Formula, Space group, System, Functional, Remark, Volume [Å³ per atom], expt.
Mg2La2Li2Si3Ge, C2, -, r²SCAN+SOC, -, 20.9, -
Na2CaZnF6, Fm-3m, -, PBEsol+D3, -, 14.4, -
InCu2Bi, Pmmn, -, DFT-HSE06, -, 20.2, -
ordered PdIn0.5Al0.5, Fm-3m, -, DFT-PBEsol, -, 15.7, -
NbMoSe3Te, P3m1, -, HSE06+D3(BJ), -, 20.4, -
L12 trinickel aluminide, -, -, MEAM (force field), -, 11.4, -
SrHOI, P63mc, under biaxial strain of -3% in the (0001) plane, DFT-r2SCAN, -, 21.8, -
V3Mn2Fe, P4/mmm, -, MACE-MPA-0 (machine-learned potential), -, 11.9, -
Rb2LiRhBr6, P-3m1, +3% uniaxial strain along [11-20], DFT-r2SCAN, -, 30.9, -
ScNb2Al, P4/mmm, -, optB86b-vdW, -, 18.1, -
PdNiGe, P4/nmm, -, r²SCAN+rVV10, -, 13.3, -
LaRh2Zn4, I4/mmm, -, DFT-HSE06, -, 16.5, -
LaY2NC2, P-3m1, under biaxial strain of -1% in the (0001) plane, DFT (LDA), -, 15.9, -
Mg2Er, I41/amd, -, PET-OMat-S (machine-learned potential), -, 25.3, Mg2Er (P63/mmc): volume 25.20 Å³/atom (diffraction)
La3BiO3, C2/m, -, DFT-HSE06, -, 22.4, -
ditantalum silicide (Ta2Si), I4/mcm, -, PET-OMAD-S (machine-learned potential), -, 15.8, -
Sr3Cu2Mg2P4, P-3m1, -, DFT-r2SCAN, -, 21.8, -
InGa6P7, R3m, -, r²SCAN+D3(BJ)-ATM, -, 20.8, -
Pd4S, P-421c, -, r²SCAN+D3(BJ), -, 14.6, -
Cr3Al, Fm-3m, -, SevenNet-l3i5 (machine-learned potential), -, 12.8, -
V4W, I4/m, -, DFT-PBEsol, -, 13.5, -
HfZrIn, P4/nmm, under biaxial strain of -2.4% in the (110) plane, BEEF-vdW, -, 22.7, -
MgFeF6, R-3, -, DFT-PBEsol, doubtful: two programs disagree under PBEsol, 12.7, -
BaSrIn, F-43m, -, DFT-r2SCAN, -, 47.4, -